PBEsol gives intermetallic TiFePd$_2$ (I4/mmm) an atomic volume of 14 Å³/atom.
PBEsol gives Sc$_2$Nb$_2$Fe$_2$SiGe$_3$ (Cm) (biaxially strained by +0.75% in the (100) plane) an atomic volume of 16 Å³/atom.
PET-OMAD-S (machine-learned potential) predicts that TaMoN (tantalum molybdenum nitride) (P4/nmm) (uniaxially strained by -2% along [001]) has an atomic volume of 12 Å³/atom. When unstrained TaMoN (P4/nmm) is measured, the volume is 12.34 Å³/atom (diffraction).
PET-OMat-S (machine-learned potential) gives intermetallic TiFe$_3$Al$_2$ (P4/mmm) (biaxially strained by -1.2% in the (001) plane) an atomic volume of 12 Å³/atom.
HSE06+D3 predicts that AsN$_9$ (R$\bar{3}$) has an atomic volume of 16 Å³/atom.
r2SCAN gives intermetallic Ta$_2$MoMn (Fm$\bar{3}$m) an atomic volume of 15 Å³/atom.
r2SCAN gives HfRhP (hafnium rhodium phosphide) (Pnma) an atomic volume of 15 Å³/atom.
r2SCAN gives wurtz-stannite MgCu$_2$SiS$_4$ (biaxially strained by -0.5% in the (001) plane) an atomic volume of 18 Å³/atom. When unstrained MgCu2SiS4 (Pmn21) is measured, the volume is 18.83 Å³/atom (293 K, diffraction).
HISS predicts that Fe$_3$SiO (Cmcm) has an atomic volume of 12 Å³/atom.
r2SCAN gives InGa$_2$B$_2$Bi$_5$ (R3m) an atomic volume of 29 Å³/atom.
rVV10 gives C16H6Cl2N4 (P21/c) (at 6 GPa) an atomic volume of 9 Å³/atom. Measurements on C16H6Cl2N4 (P21/c) at ambient pressure find a volume of 11.69 Å³/atom (296 K, diffraction).
r2SCAN gives Ru$_3$Si (ruthenium silicide) (Fm$\bar{3}$m) an atomic volume of 14 Å³/atom.
vdW-DF-cx gives Y2Sc2BiS3 (Cmmm) an atomic volume of 21 Å³/atom.
r²SCAN+D4 predicts that C$_{16}$H$_4$Br$_4$N$_4$ (P$\bar{1}$) has an atomic volume of 14 Å³/atom.
MEAM (force field) predicts that intermetallic Mn$_3$Co$_2$Ni$_7$ (Pmmm) (P = 8 GPa) has an atomic volume of 11 Å³/atom.
r2SCAN gives CSi$_7$ (P$\bar{4}$m2) an atomic volume of 17 Å³/atom.